Simulation summary

Crystal & Symmetry & expt. & Method & Remark & K0 [GPa] \\
\hline
Ni2RhSc3 & P4/mmm & - & PET-OMat-S (machine-learned potential) & - & 113 \\
Al4NiSc2Ge2 & I4/mmm & - & PET-OMat-S (machine-learned potential) & - & 91 \\
Sb2ScAlO6 & R3m & - & SevenNet-l3i5+D3(BJ) (machine-learned potential) & - & 94 \\
MoW2Nb & Fm-3m & - & HISS & - & 296 \\
AlLaS3 & R-3c & - & r²SCAN & doubtful: the cell is unstable against strain in DFT & 88 \\
In2AlGaCo3 & C2/m & - & SevenNet-l3i5 (machine-learned potential) & - & 133 \\
Pt2Ti2GeSi & R3m & - & PET-OMAD-S (machine-learned potential) & - & 164 \\
NaK3H4 & Pm-3m & - & CHGNet 0.3.0 (machine-learned potential) & - & 13 \\
Zn2Cu4Si2TeSe7 & P1 & - & PET-OMAD-S (machine-learned potential) & - & 68 \\
WNbTaHfSi2 & Cm & - & r²SCAN & - & 211 \\
SnPd3Mg2 & C2/m & - & PBEsol & - & 121 \\
HfTiCoIn & P4mm & - & PET-OMat-S (machine-learned potential) & - & 114 \\
Ti4AlSiC2 & P-6m2 & - & PET-OMat-S (machine-learned potential) & - & 148 \\
Ca6SiGeO2 & Fm-3m & - & LDA & - & 72 \\
Cd3Al2GaAs3Se3 & Cm & - & PET-OMat-S (machine-learned potential) & - & 52 \\
GaIn3BP2As3 & C2 & - & MACE-MPA-0 (machine-learned potential) & - & 64 \\
Sr4TeS3 & Pm-3m & - & PBEsol+D3(BJ) & - & 51 \\
Ag2RhAu & Cmmm & - & PET-OMat-S (machine-learned potential) & - & 123 \\
Cu12PtNi3 & Im-3m & - & PET-OMat-S (machine-learned potential) & - & 163 \\
Na2PdH6 & Fm-3m & - & PBEsol & - & 24 \\
TiNb2Mo3 & Amm2 & - & PBEsol & - & 212 \\
Zn2SSe & I-42d & - & Stillinger-Weber (force field) & - & 84 \\
Ti2GaC & R-3m & - & PET-MAD-S 1.6 (machine-learned potential) & - & 139 \\
BiIn2LiSeS & Imm2 & - & PBEsol & - & 33 \\
Al6Ag6YLa2 & Fmmm & - & PET-OMat-S (machine-learned potential) & - & 76 \\
AlGaSe3 & R3c & - & PBEsol & - & 80 \\
NaH (sodium hydride) & Fm-3m & bulk modulus = 19.4 GPa (powder, high-pressure X-ray diffraction) & LDA & - & 28 \\
CaTa2O6 (calcium metatantalate) & C2/m & - & MACE-MPA-0+D3(BJ) (machine-learned potential) & - & 100 \\
ZrCo2Ge2 & Fmmm & - & PET-OMat-S (machine-learned potential) & - & 157 \\
Mo2Ta3 & I4/mmm & - & PBEsol & - & 237 \\
PbRhSc3Y3Si & P-6 & - & PET-OMAD-S (machine-learned potential) & - & 69 \\
Mn4FeNi5 & C2/m & - & MACE-MPA-0 (machine-learned potential) & - & 153 \\